Computed values

Calculations on NaInI2O6 (Pc) (-0.75% biaxial strain in the (001) plane) with DFT-PBEsol yield a longest In bond length in the first coordination shell of 2.179 Å and an out-of-plane strain normal to (001) of 0.494 %. With DFT-r2SCAN, we obtain for ceria (CeO2) (Fm-3m) (+1.5% uniaxial strain along [111]) a strain energy Es of 1.253 meV/atom and a uniaxial tensile stress (negative in compression) of 2.207 GPa. With PET-OMAD-S (machine-learned potential), we obtain for ordered In0.5Ga0.5P0.5As0.5 (Cm) (uniaxially strained by +1.5% along [010]) a V/N of 24.1 Å3/atom. With MACE-MPA-0 (machine-learned potential), we obtain for Pd5InAs (P4/mmm) ((001)-plane biaxial strain: +1%) a V/N of 16.8 Å3/atom. As measured, unstrained CsO2 (I4/mmm) has a volume of 24.55 Å³/atom (diffraction). Calculations on tetragonal CsO2 (I4/mmm) (-2% biaxial strain in the (001) plane) with DFT-PBEsol yield a V/N of 21.4 Å3/atom. Calculations on L11 NiCu (R-3m) with revPBE yield a formation enthalpy of 0.02 eV per atom. Calculations on Co2CuAl2 (I4/mmm) with SevenNet-l3i5 (machine-learned potential) yield an elastic stiffness constant C44 of 79.44 GPa, an isotropic Poisson ratio (VRH) of 0.356, a longitudinal sound speed in the polycrystalline material of 6.061 km s⁻¹, an isotropic aggregate VS of 2.864 km s⁻¹ and an elastic-constant Debye temperature TD of 414.6 K. Calculations on MgZnO2 (Pm) with DFT-PBE yield a V/N of 12.4 Å3/atom. Calculations on LiAgAuSn (F-43m) with DFT-r2SCAN yield a V/N of 18.0 Å3/atom. Calculations on pyrite-type RuS2 (Pa-3) with rev-vdW-DF2 (remark: without LO-TO splitting) yield a top zone-centre optical mode of 424 cm⁻¹. With DFT-PBE, we obtain for alpha-trisilicon tetranitride (uniaxially strained by -0.8% along [11-20]) an average lateral strain of 0.184 %. With DFT-PBE, we obtain for Ga2AlP2As (P3m1) (-2% uniaxial strain along [1-100]) a strain energy Es of 3.383 meV/atom and a uniaxial tensile stress (negative in compression) of -2.394 GPa. With DFT (LDA), we obtain for ordered Sc0.25Ga0.75N (P-6m2) (under 4.5 GPa pressure) a V/N of 11.1 Å3/atom. With r2SCAN+rVV10, we obtain for tetragonal BaO2 (I4/mmm) an elastic stiffness constant C33 of 159.2 GPa, an elastic stiffness constant C44 of 31.12 GPa, an isotropic Poisson ratio (VRH) of 0.283, a longitudinal sound speed in the polycrystalline material of 4.890 km s⁻¹, an isotropic aggregate VS of 2.691 km s⁻¹ and an elastic-constant Debye temperature TD of 352.1 K. With DFT-PBEsol, we obtain for GaIn2As3 (Cmcm) (under 2 GPa pressure) a density of states N(E) averaged over approximately EF ± 0.4 eV of 0.472 states/eV per atom. Calculations on ordered NiSi0.25Ge0.75 (Pm) with PET-OMat-S (machine-learned potential) yield a formation enthalpy of -0.33 eV per atom.